## tetragonal In2MnF4 (I4/mmm, no. 139)
GGA-PBEsol results
mean atomic volume: 16.8 Å³/atom

## tetragonal titanium dioxide (P4_2/nmc, no. 137), pressurized to 6 GPa
GFN1-xTB (tight binding) results
mean atomic volume: 9.1 Å³/atom
measured: TiO2 (P42/mnm) at ambient pressure: volume = 10.41 Å³/atom (diffraction)

## orthorhombic Hf3GeO8 (Cmmm, no. 65), pressurized to 6 GPa
GGA-PBEsol results
mean atomic volume: 10.0 Å³/atom

## MnCo2 (P-3m1)
LDA results
mean atomic volume: 9.7 Å³/atom

## rhombohedral ordered MgS0.8Se0.2 (R3m, no. 160)
PET-OMAD-S (machine-learned potential) results
mean atomic volume: 23.2 Å³/atom

## Zr2Mo5CrN8 (P2/m), at 9 GPa
GGA-PBEsol results
mean atomic volume: 9.8 Å³/atom

## SnSi5 (P21/m), +2% biaxial strain in the (001) plane
GFN1-xTB (tight binding) results
mean atomic volume: 24.0 Å³/atom

## hexagonal Ta2NbC3 (P-6m2, no. 187), under uniaxial strain of -3% in the [0001] direction
PET-MAD-S 1.6 (machine-learned potential) results
mean atomic volume: 12.7 Å³/atom

## rhombohedral La2PbSnO6 (R-3, no. 148)
GGA-PBE results
mean atomic volume: 16.6 Å³/atom

## L12 Ni3Pd
WC results
mean atomic volume: 11.6 Å³/atom

## NaTl-type LiZn (Fd-3m)
GGA-PBE results
mean atomic volume: 14.7 Å³/atom
measured: volume = 15.14 Å³/atom (diffraction)

## trigonal ordered Hf0.5Zr1.5CrN3 (P-3m1, no. 164)
MACE-MPA-0 (machine-learned potential) results
mean atomic volume: 11.4 Å³/atom

## CaGe2 (P-3m1)
GGA-PBEsol results
mean atomic volume: 22.8 Å³/atom

## monoclinic CoPt3Ge4 (Pm, no. 6), +0.75% (001) biaxial strain
r²SCAN results
mean atomic volume: 15.6 Å³/atom

## cubic RbMgLaMoO6 (F-43m, no. 216)
GGA-PBE results
mean atomic volume: 12.8 Å³/atom

## tetragonal KLaNb2O6 (P4/mmm, no. 123)
r²SCAN results
mean atomic volume: 13.1 Å³/atom

## orthorhombic HfTi2SnO8 (Imm2, no. 44)
SevenNet-0 (machine-learned potential) results
mean atomic volume: 11.7 Å³/atom

## Cr2Se3O9 (P63/m)
PBE+U results
mean atomic volume: 15.2 Å³/atom

## Ruddlesden-Popper Sr2ZrO4, under uniaxial strain of -1.6% in the [001] direction
LDA results
mean atomic volume: 14.8 Å³/atom

## Fe2V2O7 (Fdd2)
PBE+U results
mean atomic volume: 14.0 Å³/atom

## cubic VGa3 (Pm-3n, no. 223), pressurized to 10 GPa
MACE-MPA-0 (machine-learned potential) results
remark: not the ground state
mean atomic volume: 14.3 Å³/atom

## C15 NbCo2, -0.75% (110) biaxial strain
GGA-PBE results
mean atomic volume: 12.5 Å³/atom
measured: unstrained NbCo2 (Fd-3m): volume = 12.95 Å³/atom (diffraction)

## WS3 (Pm-3m)
GGA-PBE results
mean atomic volume: 25.7 Å³/atom

## Ga6SbAs5 (P3m1)
MACE-MPA-0+D3(BJ) (machine-learned potential) results
mean atomic volume: 23.8 Å³/atom